DFT results

formula & symmetry & case & method & remark & result & experiment \\
\hline
cubic K$_{3}$Bi & Fm-3m & - & HSE06@PBE & - & theoretical band gap E$_{g}$ 0.74 eV & - \\
2H-SiC & - & +3% biaxial strain parallel to (0001), zero out-of-plane strain & PBEsol+D3(BJ) & - & energy relative to the unstrained structure 33.90 meV/atom; half-trace of the in-plane stress tensor (compression negative) 16.48 GPa & - \\
YMg & R-3m & - & GGA-PBEsol & - & a-axis lattice constant 5.317 Å; lattice parameter c 6.502 Å; D$_{calc}$ 3.543 g/cc; avg. NN distance r$_{NN}$ 3.251 Å; average nearest-neighbor distance around Mg (CN = 8) 3.254 Å & - \\
AgCu$_{2}$Sb & P-6m2 & - & GGA-PBEsol & - & ρλ figure of merit for basal-plane transport 8.211 10⁻¹⁶ Ω m²; ρ × λ parallel to the c axis 7.417 10⁻¹⁶ Ω m² & - \\
GaAl$_{2}$P$_{2}$As & P3m1 & under biaxial strain of +1% in the (0001) plane & PET-MAD-S 1.6 (machine-learned potential) & - & directionally averaged lattice thermal conductivity κ$_{L}$ at 300 K 41.16 W/mK; κ$_{lat}$ ⊥ c at 300 K 45.15 W/mK; lattice contribution to the c-axis thermal conductivity at 300 K 33.18 W/mK; κ$_{l}$,avg (300 K, no isotope scattering) 41.76 W/mK & - \\
zinc-blende BP & - & 6 GPa & GGA-PBE & - & hole eff. mass (directional harmonic avg.) 0.282 mₑ & - \\
fluorite-type PtGa$_{2}$ & - & - & RPBE & - & DOS near E$_{F}$ (about ±0.2 eV) 0.435 states/eV per atom; mean carrier speed at the Fermi energy 9.430 10⁵ m/s; G$_{Hill}$ 21.74 GPa; polycrystalline Young's modulus (Hill) 60.76 GPa; elastic stiffness constant C$_{11}$ 120.1 GPa; elastic stiffness constant C$_{12}$ 88.48 GPa & - \\
SiGe & P-6m2 & - & r²SCAN & - & volume 21.3 Å^3/atom & - \\
B2 YAu & Pm-3m & - & PW91 & - & theoretical band gap E$_{g}$ 0.00 eV & - \\
NbSiAs & P4/nmm & -3.6% biaxial strain in the (001) plane & DFT-LDA & - & DOS near E$_{F}$ (about ±0.2 eV) 0.184 states/eV per atom & - \\
hcp Ti & - & - & GGA-PBE & - & volume 17.4 Å^3/atom & volume = 17.64 Å³/atom (diffraction) \\
GaAl$_{2}$P$_{2}$Sb & I-4m2 & constrained to the GaAl$_{2}$P$_{2}$As lattice & GGA-PBEsol & - & avg. NN distance r$_{NN}$ 2.364 Å; mean distance d$_{avg}$ of the 4 nearest atoms from the Sb site 2.535 Å & - \\
powellite (CaMoO$_{4}$) & - & - & GGA-PBE & - & theoretical band gap E$_{g}$ 3.38 eV & band gap = 3.87 eV (powder, optical band gap) \\
rosiaite (PbSb$_{2}$O$_{6}$) & - & under biaxial strain of -1% in the (0001) plane & GGA-PBEsol & - & theoretical minimum vertical band gap 2.442 eV & - \\
Zr$_{2}$RuB & P6$_{3}$/mmc & - & r²SCAN & - & DOS near E$_{F}$ (about ±0.2 eV) 0.812 states/eV per atom; G$_{Hill}$ 43.35 GPa; polycrystalline Young's modulus (Hill) 118.8 GPa; elastic stiffness constant C$_{11}$ 174.7 GPa; elastic stiffness constant C$_{12}$ 124.6 GPa; elastic stiffness constant C$_{13}$ 136.1 GPa & - \\
AlB$_{2}$N$_{2}$P & P3m1 & - & r²SCAN & - & electron effective mass 0.40 mₑ & - \\
cubic SrF$_{2}$ & - & under biaxial strain of -1.6% in the (001) plane & DFT-LDA & without LO-TO splitting & maximum zone-center phonon frequency (no LO-TO splitting) 322 cm⁻¹ & unstrained SrF2 (fluorite, Fm-3m): highest zone-centre phonon = 383 cm⁻¹ (300 K) \\
wurtzite CdS & P63mc & at 1.5 GPa & GGA-PBEsol & - & electron effective mass 0.12 mₑ & CdS (P63mc) at ambient pressure: electron mass = 0.2 m_e (at Γ) \\
defect chalcopyrite HgGa$_{2}$Te$_{4}$ & I-4 & - & PET-OMAD-S (machine-learned potential) & - & volume 31.2 Å^3/atom & - \\
AlBP$_{2}$ & R3m & under biaxial strain of -1.5% in the (11-20) plane & PBEsol on HSE06 bands with spin–orbit coupling & - & isotropically averaged electron mobility μ$_{e}$ at 300 K 667.0 cm²/Vs; electron mobility perpendicular to the strained plane at 300 K 861.8 cm²/Vs; hole mobility μ$_{h}$ normal to the plane of strain at 300 K 315.2 cm²/Vs & - \\
Al$_{2}$PAs & P3m1 & under biaxial strain of -1.2% in the (11-20) plane & r²SCAN & - & theoretical minimum vertical band gap 2.361 eV & - \\
γ''-NbNi$_{3}$ & - & - & revTPSS & - & DOS near E$_{F}$ (about ±0.2 eV) 0.409 states/eV per atom; mean carrier speed at the Fermi energy 4.094 10⁵ m/s & - \\
anatase TiO$_{2}$ & I4$_{1}$/amd & - & GGA-PBEsol & - & softest optical mode frequency at q = 0 (negative if unstable) 139.6 cm⁻¹; directionally averaged lattice thermal conductivity κ$_{L}$ at 300 K 9.801 W/mK; κ$_{lat}$ ⊥ c at 300 K 11.62 W/mK; lattice contribution to the c-axis thermal conductivity at 300 K 6.166 W/mK; κ$_{l}$,avg (300 K, no isotope scattering) 9.831 W/mK & TiO2 (I41/amd): thermal conductivity = 13.9 W/(m K) (film, 345 nm, in the basal plane, 295 K, beam-offset time-domain thermoreflectance), thermal conductivity = 4.3 W/(m K) (film, 345 nm, along c, 295 K, time-domain thermoreflectance); TiO2 (anatase, I41/amd): thermal conductivity = 5.7 W/(m K) (300 nm polycrystalline sputtered film, through-thickness, electrical conductivity below 3 S/m, pulsed light heating thermoreflectance) \\
SiO$_{2}$ & Cc & 9 GPa & HSE06@PBE & - & theoretical minimum vertical band gap 8.079 eV & SiO2 (P42/mnm) at ambient pressure: optical gap = 8.75 eV (single crystal, 290 K, optical absorption threshold) \\